DFT results

formula & symmetry & case & theory & remark & result & measured \\
\hline
orthorhombic Ag3Cu3Pt2 & Fmmm, no. 69 & - & rev-vdW-DF2 & - & formation energy 0.00 eV/atom & - \\
orthorhombic ordered Ga0.5Al0.5P0.5Sb0.5 & Pmc21, no. 26 & - & HSE & - & longitudinal speed of sound in a polycrystal 5.401 km/s; transverse speed of sound in a polycrystal 3.115 km/s; elastic Debye temperature 354.6 K & - \\
cubic GaNi2Zn & Fm-3m, no. 225 & - & r²SCAN & without LO-TO splitting & highest zone-center phonon frequency 235 cm-1 & - \\
monoclinic VTa2ZrSi2 & Cm, no. 8 & - & HSEsol & - & density of states within about 0.2 eV of the Fermi level 0.548 states/eV per atom & - \\
trigonal VBaAsO6 & P312, no. 149 & - & PET-OMAD-S (machine-learned potential) & - & lowest optical phonon at the zone centre (negative if imaginary) 36.25 cm⁻¹ & - \\
rhombohedral CaSrNBr & R-3m, no. 166 & on the lattice of SrCaNI & GGA-PBEsol & - & lowest optical phonon at the zone centre (negative if imaginary) 35.78 cm⁻¹ & - \\
CN & Pnnm & - & HSE & - & lowest optical phonon at the zone centre (negative if imaginary) 298.9 cm⁻¹ & - \\
trigonal AlInBAs3 & P3m1, no. 156 & - & HSE & - & elastic constant C44 38.46 GPa; Poisson's ratio (Hill average) 0.264; Vickers hardness (empirical estimate) 6.447 GPa; longitudinal speed of sound in a polycrystal 5.234 km/s; transverse speed of sound in a polycrystal 2.965 km/s; elastic Debye temperature 353.0 K & - \\
NiPSe & Pmn21 & - & LDA & - & volume 15.1 Å³/atom & - \\
Zr2Ga & I4/mmm & - & GGA-PBEsol & - & formation energy -0.40 eV/atom & Zr2Ga (I4/mcm): formation enthalpy -160.2 kJ/mol (powder, high-temperature direct synthesis calorimetry) \\
cubic FeMg2H6 & Fm-3m, no. 225 & - & GGA-PBEsol & - & lattice constant a 6.336 Å; density 2.886 g/cm³; mean distance to the nearest neighbour 1.705 Å; shortest distance from H to its first shell of neighbours 1.552 Å; longest distance from H to its first shell of neighbours 1.552 Å & a = 6.447 Å (cubic, powder, diffraction), density 2.72 g/cm³ \\
HfAgGa & Amm2 & - & r2SCAN+SOC & - & theoretical band gap 0.00 eV & - \\